- UWC₂ in Pnma, no. 62: DFT (PBE) ρ_calc 14.72 g/cm^3, E_hull (compound itself excluded from the hull) -179 meV per atom, cohesive energy of the solid 7.92 eV/atom, electronic density of states at the Fermi level N(E_F) 0.64 per eV per atom
- GdRh3C in Pm-3m: r2SCAN meta-GGA net magnetization 0.00 μB/atom; vs observed: saturation moment per atom 1.402 μB (cubic perovskite, powder, in a saturating field, SQUID magnetometry)
- NaBeF3 in P212121: HSE06 hybrid DFT theoretical lowest direct bandgap 9.69 eV
- niobium(IV) telluride in P3̄m1, no. 164: r2SCAN+D4 net magnetization 0.00 μB/atom
- CeTi₄Ru₅ in P4/m, no. 83: r2SCAN meta-GGA atomic volume 15.5 Å^3/atom
- BiSnSbO6 in P6322: r2SCAN meta-GGA ρ_calc 7.25 g/cm^3, cohesive energy of the solid 4.37 eV/atom
- CaZrSiO₅ in C2/c, no. 15: r2SCAN meta-GGA enthalpy of formation -3.43 eV/atom
- MgS2O7 in C2: HSE06 hybrid DFT theoretical band gap 7.61 eV
- TiVCS in P3̄m1, no. 164: r2SCAN meta-GGA net magnetization 0.00 μB/atom
- Nd(OH)3·2H2O in Pnma: r2SCAN+rVV10 atomic volume 8.9 Å^3/atom
- SrBiSb in P2₁/m, no. 11: r2SCAN meta-GGA atomic volume 33.5 Å^3/atom
- Ba₂ClF₃ in P4/nmm, no. 129: DFT (PBEsol) theoretical band gap 5.60 eV
- Hg2GeTe4 in I-42m: r2SCAN+rVV10 ρ_calc 6.87 g/cm^3, E_hull (compound itself excluded from the hull) 23 meV per atom, cohesive energy of the solid 2.33 eV/atom
- Cs₂PtH₂ in P6₃/mmc, no. 194: HSEsol enthalpy of formation -0.39 eV/atom
- Mn2ScO5(OH) in Cm: r2SCAN+rVV10 maximum local magnetic moment 2.39 μ_B, J_s 0.00 T, energy change from FM to the most stable non-FM ordering -21 meV per magnetic atom
- rhombohedral RbGeI3 in R3m: r2SCAN+rVV10 ρ_calc 4.34 g/cm^3, E_hull (compound itself excluded from the hull) 33 meV per atom, cohesive energy of the solid 2.71 eV/atom
- CsThI₃ in Imm2, no. 44: r2SCAN+rVV10 atomic volume 44.9 Å^3/atom
- WFe₂ in P6₃/mmc, no. 194, nonmagnetic calculation: r2SCAN meta-GGA shear modulus μ 148 GPa, Young's modulus 386 GPa
- ScAl₃O₆ in R3, no. 146: r2SCAN meta-GGA ρ_calc 4.00 g/cm^3, E_hull (compound itself excluded from the hull) 56 meV per atom, cohesive energy of the solid 6.57 eV/atom
- MgNiO₂ in P4/mmm, no. 123: r2SCAN+U+rVV10 ρ_calc 5.24 g/cm^3, E_hull (compound itself excluded from the hull) -5 meV per atom
- CsLiSn₂S₅ in P1, no. 1: r2SCAN meta-GGA net magnetization 0.00 μB/atom
- HfCrB₄ in Cmmm, no. 65: DFT (PBE) atomic volume 8.9 Å^3/atom
- Y2FeScO6 in R3: r2SCAN+U atomic volume 12.3 Å^3/atom
- vanadyl arsenate in P4/n, no. 85: DFT (PBE) enthalpy of formation -1.69 eV/atom
- EuAg in Pnma: DFT (PBE) maximum local magnetic moment 6.86 μ_B, J_s 1.43 T, absolute spin polarisation at the Fermi level 38 %, energy change from FM to the most stable non-FM ordering 8 meV per magnetic atom
- V₄GaSiSb₂ in I4/mcm, no. 140: r2SCAN meta-GGA ρ_calc 6.74 g/cm^3, cohesive energy of the solid 4.03 eV/atom, electronic density of states at the Fermi level N(E_F) 0.36 per eV per atom
- TlTaCl₆ in F4̄3m, no. 216, nonmagnetic calculation: r2SCAN meta-GGA shear modulus μ 4 GPa, Young's modulus 12 GPa
- In₂ZrI₆ in I4/m, no. 87: HSE06 hybrid DFT theoretical band gap 2.48 eV
- LuAcWO6 in P-31c: r2SCAN meta-GGA ρ_calc 8.29 g/cm^3, E_hull (compound itself excluded from the hull) 59 meV per atom, cohesive energy of the solid 6.88 eV/atom
- Rb₃FeS₃ in P6̄2m, no. 189: DFT (PBE) net magnetization 0.58 μB/atom
- LiLaTiO₄ in P4/nmm, no. 129: r2SCAN meta-GGA ρ_calc 4.98 g/cm^3, E_hull (compound itself excluded from the hull) 23 meV per atom, cohesive energy of the solid 6.39 eV/atom
- CsAgF₅ in P4/nmm, no. 129: r2SCAN meta-GGA maximum local magnetic moment 0.11 μ_B, J_s 0.00 T, energy change from FM to the most stable non-FM ordering -5 meV per magnetic atom